Calculated properties

When half-Heusler LiZnAs [F-43m] is calculated with PBEsol, the mean electron effective mass is 0.05 m_e.
We ran optB88-vdW on L12 Al3Sc [Pm-3m] and found that its density of states within about 0.2 eV of the Fermi level is 0.320 states/eV per atom.
We ran PBEsol on hexagonal VB2 and found that its volume is 7.7 Å³/atom. Measurements on it find a volume of 7.82 Å³/atom (diffraction).
We ran PBE on trigonal Ga2InN3 (gallium indium nitride) [P3m1] and found that its hole mass (harmonic mean over directions) is 0.234 m_e.
When rock-salt CaTe [Fm-3m] ((001) plane strained biaxially by +2%) is calculated with PBE+D3(BJ), the calculated band gap is 1.51 eV. Measurements on unstrained CaTe (Fm-3m) find an optical gap of 4.1 eV.
We ran PBEsol on Be [P63/mmc] (at 6 GPa) and found that its change in volume is -4.398 %.
When cubic Hf-Pd-Pb compound HfPdPb [F-43m] (lattice fixed to that of HfPdSn) is calculated with GW (G₀W₀@PBE), the calculated band gap is 0.62 eV.
We ran PBEsol on tetragonal Al2InP2As [I-4m2] (remark: without LO-TO splitting) and found that its highest zone-center phonon frequency is 419 cm-1.
We ran BLYP on CrB-type NbB and found that its volume is 12.0 Å³/atom. As measured, NbB (Cmcm) has a volume of 11.39 Å³/atom (diffraction).
When antifluorite Rb2S [Fm-3m] ((001) in-plane biaxial strain of +1.6%, no out-of-plane cell relaxation) is calculated with PBEsol (remark: doubtful), the hole mass (harmonic mean over directions) is 2.559 m_e.
When zinc-blende ZnS (sheared by +4.5% between the [001] and [110] axes) is calculated with PBEsol on HSE06 bands + spin-orbit coupling, the electron mobility at 300 K (mean over directions) is 450.5 cm²/(V s) and the hole mobility at 300 K (mean over directions) is 73.12 cm²/(V s). Experiment gives unstrained ZnS (zincblende, F-43m) an electron mobility of 165 cm²/(V s) (300 K, intrinsic). Experiment gives unstrained ZnS (β, zincblende, F-43m) a hole mobility of 10 cm²/(V s).
We ran Stillinger-Weber (force field) on zinc-blende CdS ((111) plane strained biaxially by -1%) and found that its volume is 24.5 Å³/atom. In the lab, unstrained CdS (F-43m) shows a volume of 24.81 Å³/atom (diffraction).
We ran PBEsol on tetragonal ZrSiO4 [I4_1/amd] and found that its formation energy is -3.26 eV/atom. Measurements on ZrSiO4 (I41/amd) find a formation enthalpy of -2031.2 kJ/mol (α, 298 K).
When tetragonal In2AlSb3 (indium aluminum antimonide) [I-4m2] is calculated with PBE, the calculated band gap is 0.29 eV.
When hexagonal TiO (titanium oxide) [P6_3/mmc] is calculated with PBEsol, the elastic constant C13 is 117.6 GPa, the elastic constant C33 is 618.5 GPa, the elastic constant C44 is 216.9 GPa, the Poisson's ratio (Hill average) is 0.213, the longitudinal speed of sound in a polycrystal is 9.265 km/s and the transverse speed of sound in a polycrystal is 5.593 km/s.
When cooperite (PtS) (uniaxially strained by +0.5% along [001]) is calculated with HSE06, the calculated band gap is 1.63 eV. Experiment gives unstrained PtS (P42/mmc) an optical gap of 0.8 eV (300 K, direct).
When tetragonal YScAl2N4 (yttrium scandium aluminum nitride) [P4mm] is calculated with r2SCAN, the hole mass (harmonic mean over directions) is 0.391 m_e.
We ran WC on cubic Lu-In compound LuIn3 [Pm-3m] and found that its density of states within about 0.2 eV of the Fermi level is 0.419 states/eV per atom.
We ran PBE on trigonal ordered In0.5Ga0.5N [P3m1] (lattice fixed to that of InAlN2) (remark: without LO-TO splitting) and found that its highest zone-center phonon frequency is 662 cm-1.
When tetragonal PbTiO3 [P4mm] (+2% biaxial strain in the (001) plane) is calculated with vdW-DF2, the hole mass (harmonic mean over directions) is 0.518 m_e.
We ran PBEsol on tetragonal Ta-Ru-Al compound Ta2RuAl [I4/mmm] and found that its formation energy is -0.18 eV/atom.
When rhombohedral ZnCaC2O6 [R-3] is calculated with PBEsol, the calculated band gap is 4.00 eV.
We ran WC on rhombohedral NaNCS [R3m] and found that its volume is 19.7 Å³/atom. When NaNCS (Pnma) is measured, the volume is 19.36 Å³/atom (diffraction).
We ran r2SCAN on trigonal Ag-Au-Sn compound AgAuSn2 [P-3m1] and found that its volume is 23.2 Å³/atom.